{"formula": "Mg2MnO3", "sg": "#12", "xc": "r2SCAN+U", "V/N [Å³/atom]": 9.9}
{"formula": "Be4SiN4", "sg": "#156", "xc": "r2SCAN", "V/N [Å³/atom]": 7.5}
{"formula": "Be4In5Ir3S16", "sg": "P-1", "xc": "r2SCANh", "V/N [Å³/atom]": 18.8}
{"formula": "MnNiPd", "sg": "Imm2", "xc": "PBE", "V/N [Å³/atom]": 13.2}
{"formula": "NaB3O5", "sg": "#4", "xc": "r2SCAN+rVV10", "V/N [Å³/atom]": 9.4, "expt.": "NaB3O5 (P21/c): volume = 11.12 Å³/atom (diffraction)"}
{"formula": "CrTaOCl5", "sg": "#1", "xc": "r2SCAN+U", "V/N [Å³/atom]": 22.4}
{"formula": "MnFeGaS4", "sg": "#82", "xc": "HSE06", "V/N [Å³/atom]": 22.1}
{"formula": "VCoAs", "sg": "#62", "xc": "LDA", "V/N [Å³/atom]": 12.0}
{"formula": "Pb2YAgSe4", "sg": "#65", "xc": "r2SCAN", "V/N [Å³/atom]": 27.1}
{"formula": "NaVCl3", "sg": "#63", "xc": "r2SCAN", "V/N [Å³/atom]": 24.6}
{"formula": "EuInGeH", "sg": "#156", "xc": "r2SCAN", "V/N [Å³/atom]": 20.8}
{"formula": "Cu3MnSe2S2", "sg": "Cmm2", "xc": "r2SCAN", "V/N [Å³/atom]": 20.9}
{"formula": "CsSrVO4", "sg": "#63", "xc": "PBE", "V/N [Å³/atom]": 18.7}
{"formula": "W2Te3S", "sg": "#1", "case": "spin-unpolarized", "xc": "r2SCAN+rVV10", "V/N [Å³/atom]": 24.3}
{"formula": "Tl2ThCl6", "sg": "#227", "xc": "PBE", "V/N [Å³/atom]": 93.3}
{"formula": "Na2BaVO4F", "sg": "#140", "xc": "r2SCAN", "V/N [Å³/atom]": 14.3}
{"formula": "Li2GeTcO5", "sg": "P4/nmm", "xc": "r2SCAN+rVV10", "V/N [Å³/atom]": 10.5}
{"formula": "In2W3O12", "sg": "R3", "xc": "PBE", "V/N [Å³/atom]": 21.3, "expt.": "In2W3O12 (Pbcn): volume = 18.38 Å³/atom (diffraction)"}
{"formula": "Ti3InB4", "sg": "#187", "xc": "PBE", "V/N [Å³/atom]": 11.3}
{"formula": "BaCu4Sn2", "sg": "R-3m", "xc": "r2SCAN", "V/N [Å³/atom]": 20.7}
{"formula": "tavorite-type Fe(SO4)F", "sg": "#15", "xc": "PBE", "V/N [Å³/atom]": 12.6}
{"formula": "Th2VS5", "sg": "Pbam", "xc": "r2SCAN", "V/N [Å³/atom]": 20.6}
{"formula": "SrCo2SbO6", "sg": "#149", "xc": "r2SCAN+U", "V/N [Å³/atom]": 13.5}
{"formula": "Li6AsF3", "sg": "#129", "xc": "r2SCAN", "V/N [Å³/atom]": 12.0}
{"formula": "Sc4CoGe", "sg": "#124", "xc": "r2SCAN", "V/N [Å³/atom]": 20.1}
{"formula": "BaGa2GeS6", "sg": "#1", "xc": "r2SCAN", "V/N [Å³/atom]": 23.7}
{"formula": "LaSn", "sg": "Cmcm", "xc": "PBE", "V/N [Å³/atom]": 32.2}
{"formula": "UPd4Au", "sg": "#216", "xc": "PBE", "V/N [Å³/atom]": 17.7}
{"formula": "Be(HF2)2", "sg": "#122", "xc": "PBE", "V/N [Å³/atom]": 15.0}
{"formula": "Y2ZnTl", "sg": "#225", "xc": "r2SCAN", "V/N [Å³/atom]": 24.9}
{"formula": "Sr2FeAsO6", "sg": "Fm-3m", "xc": "r2SCAN", "V/N [Å³/atom]": 11.4}
{"formula": "AgMn3CrSe5", "sg": "P3m1", "xc": "r2SCAN", "V/N [Å³/atom]": 23.4}